Computed values

DFT (LDA) gives NiPt$_5$ (Amm2) a net spin moment of 0.23 μB per atom.
mTASK predicts that BaVNiP2 (I-4m2) (-0.8% biaxial strain in the (110) plane) has a net spin moment of 0.24 μB per atom.
revTPSS gives CoMn$_2$Sn (F-43m) (uniaxially strained by +2.4% along [111]) a net spin moment of 2.09 μB per atom. When unstrained CoMn2Sn (F-43m) is measured, the saturation moment per atom is 0.745 μB (polycrystal, 5 K, SQUID).
rVV10 predicts that Fe2Ga2S5 (P-3m1) (remark: not the ground state) has a net spin moment of 0.81 μB per atom.
BLYP predicts that Ag$_2$NiSn (P4/mmm) (lattice fixed to that of Cu$_2$NiSn) has a net spin moment of 0.00 μB per atom.
hybrid DFT (HSE06) predicts that Co$_2$NiY$_3$ (P4/mmm) has a net spin moment of 0.23 μB per atom.
DFT (LDA) predicts that AuFe$_2$Zn (P4/mmm) has a net spin moment of 1.27 μB per atom.
hybrid DFT (HSE06) predicts that Cr5Al (P4/mmm) (remark: doubtful) has a net spin moment of 0.51 μB per atom.
DFT (r2SCAN) gives Cl$_4$Fr$_2$I$_2$Mn (I4/mmm) (+1% (001) biaxial strain) a net spin moment of 0.33 μB per atom.
optB86b-vdW gives GeMnPdSiSr (C2) a net spin moment of 0.57 μB per atom.
DFT (PBEsol) predicts that AgNi$_4$ (Immm) (remark: doubtful: it relaxed to a cell whose proportions differ from the given one's by over 8%) has a net spin moment of 0.45 μB per atom.
HSE03 gives Ni$_2$PdZn (P4/mmm) a net spin moment of 0.43 μB per atom.
hybrid DFT (HSE06) predicts that Al$_4$FeIr$_6$Mn (C2/m) has a net spin moment of 0.75 μB per atom.
sX-LDA predicts that Cl$_6$MoNa (R-3) has a net spin moment of 0.12 μB per atom.
DFT (r2SCAN) predicts that HfVNi2Ge4 (P4mm) (on the lattice of HfTiNi2Ge4) has a net spin moment of 0.23 μB per atom.
DFT (LDA) gives CrF$_6$GeIn (P3) a net spin moment of 0.33 μB per atom.
BEEF-vdW predicts that CoMnNi$_4$ (Pmm2) has a net spin moment of 1.26 μB per atom.
DFT (PBEsol) predicts that CaCe2ZrO6 (R-3) has a net spin moment of 0.20 μB per atom.
r2SCAN+rVV10 predicts that FeKO$_6$Pb$_2$ (R3) (remark: not the ground state) has a net spin moment of 0.30 μB per atom.
AM05 predicts that InPdTi (Cmcm) (lattice fixed to that of HfPdIn) has a net spin moment of 0.10 μB per atom.
r2SCAN+rVV10 gives BeMn$_4$Se$_2$Te$_3$ (Cm) (remark: not the ground state) a net spin moment of 2.00 μB per atom.
DFT (LDA) predicts that CoF$_6$Y (R-3) (lattice fixed to that of InCoF$_6$) has a net spin moment of 0.50 μB per atom.
WC predicts that Ir$_3$Mn (P4/mmm) ((110) biaxial strain, ε$_∥$ = +2.25%, ε$_⊥$ = 0) (remark: not the ground state) has a net spin moment of 0.00 μB per atom.
optB86b-vdW predicts that TaMn2S6 (C2/m) has a net spin moment of 0.58 μB per atom.